We ran MACE-MPA-0 (machine-learned potential) on Sc3InN4 (scandium indium nitride) (space group C2/c, #15) ((001)-plane biaxial strain: +1.5%) and found that its strain-induced change in total energy is 6.618 meV per atom and its mean in-plane stress (negative in compression) is 5.856 GPa.
We ran r2SCAN+D3(BJ)-ATM on C10H12Cl2AgN4O2 (space group P-1, #2) (at 3 GPa) and found that its calculated band gap E_g is 0.00 eV.
We ran HSE06 hybrid DFT on Rb8SSeTe2 (space group P2/m, #10) and found that its calculated band gap E_g is 2.56 eV.
We ran DFT (PBEsol) on BaLaRu2O6 (barium lanthanum ruthenium oxide) (space group P4/mmm, #123) and found that its net magnetization is 0.19 μ_B/atom.
We ran r2SCAN meta-GGA on the Co-Au-In compound Co4Au5In (space group P4/mmm, #123) (remark: doubtful: it relaxed to a cell whose proportions differ from the given one's by over 8%; without LO-TO splitting) and found that its highest optical phonon frequency at Γ is 206 cm⁻¹.
We ran DFT-LDA on GeN8Si2Sn3 (space group Cm, #8) (at 5 GPa) and found that its mean atomic volume is 10.4 Å^3/atom.
We ran r2SCAN+D3(BJ) on C6H8N2O2 (space group P21/c, #14) ((010)-plane biaxial strain: -1%) and found that its mean atomic volume is 8.3 Å^3/atom. As measured, unstrained C6H8N2O2 (P21/c) has a volume of 9.31 Å³/atom (293 K, diffraction).
When platinous sulfide (PtS) (space group P42/m, #84) (+2% equibiaxial strain in (100), other strain components zero) is calculated with HSE06 hybrid DFT, the mean nearest-neighbour (NN) spacing is 2.340 Å, the smallest first-neighbour distance of platinum is 2.323 Å and the longest Pt bond length in the first coordination shell is 2.388 Å.
When Nb6GaGe (niobium gallium germanide) (space group Pm-3, #200) is calculated with N12, the formation energy from the elements is -0.33 eV/atom.
When copper(II) metavanadate (CuV2O6) (space group P-1, #2) is calculated with PBEsol+U, the net magnetization is 0.11 μ_B/atom.
We ran PET-OMAD-S (machine-learned potential) on the Sr-Mg-Hg compound SrMg2Hg6 (space group Immm, #71) ((001)-plane biaxial strain: +2.4%) (remark: doubtful: it relaxed to a cell whose proportions differ from the given one's by over 8%) and found that its strain-induced change in total energy is 3.900 meV per atom and its mean in-plane stress (negative in compression) is 1.043 GPa.
We ran GAM on CsBe2I5 (cesium beryllium iodide) (space group C2, #5) and found that its formation energy from the elements is -0.71 eV/atom.
When TiCr2Pd9 (space group P4/mmm) is calculated with r2SCAN meta-GGA, the density ρ is 10.41 g/cc, the mean nearest-neighbour (NN) spacing is 2.730 Å, the lattice parameter a is 3.888 Å, the c-axis lattice parameter is 11.72 Å and the average Pd-site bond length (12 nearest neighbors) is 2.753 Å.
We ran DFT-LDA on yttrium nickel borocarbide (YNi2B2C) (space group I4/mmm, #139) and found that its D(E) averaged from about 0.2 eV below to about 0.2 eV above E_F is 0.493 states/eV per atom.
We ran SCAN on HfMo2Se2Te4 (space group P3m1, #156) (using the TiMo2Se2Te4 cell parameters) and found that its calculated band gap E_g is 0.00 eV.
We ran HSE06 hybrid DFT on the Mg-Mn-Pt compound Mg5MnPt6 (space group Immm, #71) (remark: not the ground state) and found that its D(E) averaged from about 0.4 eV below to about 0.4 eV above E_F is 0.187 states/eV per atom, its spin polarisation of the electronic states near the Fermi level is -9.08 % and its largest local magnetic moment (spin contribution) is 4.433 μ_B.
When cesium bisulfide (CsHS) (space group P21/m, #11) is calculated with HISS (remark: doubtful), the hole conductivity effective mass (directional harmonic mean) is 1.360 m₀.
We ran PET-OMat-S (machine-learned potential) on Ta7Ge (tantalum germanide) (space group Pm-3, #200) and found that its mean atomic volume is 18.1 Å^3/atom.
We ran DFT (PBEsol) on the Ni-Fe-Co compound Ni3Fe2Co2 (space group Imm2, #44) and found that its mean atomic volume is 10.6 Å^3/atom.
When TaHf7N4 (space group P3m1) is calculated with mBEEF, the D(E) averaged from about 0.4 eV below to about 0.4 eV above E_F is 0.539 states/eV per atom.
When SrCa3S4 (strontium calcium sulfide) (space group Cmmm, #65) is calculated with HSE06 hybrid DFT, the mean atomic volume is 24.3 Å^3/atom.
We ran DFT (PBEsol) on Mo4S2Se5Te (space group P3m1, #156) and found that its calculated minimum direct band gap is 0.399 eV.
We ran TASK on AlAsGaP (space group Pmm2, #25) and found that its calculated band gap E_g is 2.12 eV.
When the Y-Ga compound YGa12 (space group Fm-3m, #225) is calculated with r2SCAN meta-GGA, the polycrystalline Poisson's ratio ν (Hill average) is 0.316, the longitudinal wave velocity of the polycrystalline aggregate is 4.192 km s⁻¹, the speed of sound (shear waves, polycrystal) is 2.174 km s⁻¹ and the Debye temperature from elastic constants is 257.2 K.